[GGA-PBEsol] D022 vanadium trialuminide in I4/mmm, (001)-plane biaxial strain: +1%: average volume per atom = 14.6 Å^3/atom
[GGA-PBEsol] sodium hydrogen difluoride (NaHF₂) in R3̄m, at p = 2 GPa: ΔV/V = -5.405 %
[r²SCAN] defect chalcopyrite HgAl₂Te₄: effective mass of electrons = 0.28 m0
[GGA-PBEsol] AlB2-type vanadium diboride: average volume per atom = 7.7 Å^3/atom [expt.: volume = 7.82 Å³/atom (diffraction)]